Computed values

According to HSE06@PBE, a (001)-oriented tetragonal GeO2 surface (5.8 Å slab) has an electron affinity of 5.55 eV. At the PBE level, the (010) surface of CdZn2O3 [Imm2] (15.3 Å film) shows an ionization energy of 6.06 eV. In experiments on bulk ZrS2 (1T octahedral layered, P-3m1), the band gap is 1.68 eV. At the HSE06@PBE level, an ultrathin sheet of ZrS2 [P-3m1] (1-layer) shows a calculated band gap of 2.10 eV. According to PBE, a neutral vacancy on the vanadium sublattice (v_V) in Na3VO4 [I-42m] (32-atom host supercell, chemical potentials taken from the elemental phases) (remark: doubtful: it includes the strain energy of another functional's geometry) has a defect formation energy of 12.98 eV. At the WC level, a thin film exposing the (0001) face of Zr3Al (approximately 10 Å thick, with Hf on the outermost Zr sites) shows a density of states within about 0.2 eV of the Fermi level of 1.438 states/eV per atom. At the MACE-MPA-0 (machine-learned potential) level, YGaO3 [R3c] shows an energy of formation of -2.80 eV/atom. According to PBEsol, an ultrathin sheet of YLuCl6 has a lattice constant a of 6.767 Å and a height between the outermost atoms of 2.950 Å. At the PBEsol level, TiZnRh2 [P4/mmm] (remark: doubtful: the cell and its end members may not have kept one structure) shows an energy of mixing from TiRh3 and TiZn3 in the Pm-3m structure of -243.2 meV/atom. At the rev-vdW-DF2 level, WMoS2Se2 [P-6m2] shows a lattice constant a of 3.231 Å, a lattice constant c of 12.73 Å, a density of 7.238 g/cm³, a mean distance to the nearest neighbour of 2.478 Å and a mean distance from W to its 6 nearest neighbours of 2.430 Å. At the PBE0@PBE level, a (11-20)-oriented ZnHgSSe surface [R3m] (4.1 Å slab) shows an electron affinity of 3.35 eV. When CdS (β) is measured, the band gap is 2.5 eV (single crystal). At the PBE+D3 level, rock-salt CdS [Fm-3m] shows a calculated widest gap near the Fermi level of 0.233 eV and a calculated gap between filled and empty levels of 0.233 eV. In experiments on TiGa3 (tetragonal, I4/mmm), the band gap is 0 eV (a metal, no gap). At the r2SCAN+SOC level, TiGa3 [Pm-3m] shows a calculated band gap of 0.00 eV. At the r2SCAN level, the (100) surface of Al2CO [Ima2] (7.9 Å film) shows an ionization energy of 5.01 eV. According to PBE, an Al substitutional on Zn (Al_Zn) (site 4 of 6) in Zn6S5Se [P3m1] (1/18 substitution) has a lattice constant a of 3.901 Å, a lattice constant c of 19.11 Å, a mean distance from the doped site to its 4 nearest neighbours of 2.317 Å and a change in volume per atom of 1.515 %. According to PBE, Ga4Al4SiGe3O20 [P1] has a density of 4.088 g/cm³, a mean distance to the nearest neighbour of 1.787 Å, a lattice constant a of 5.799 Å, a lattice constant b of 8.097 Å, a lattice constant c of 8.242 Å and a mean distance from Ge to its 4 nearest neighbours of 1.771 Å. According to PBEsol, ZrHfTi2O8 [P2] (remark: doubtful: it includes the strain energy of another functional's geometry) has an energy of formation of -3.28 eV/atom.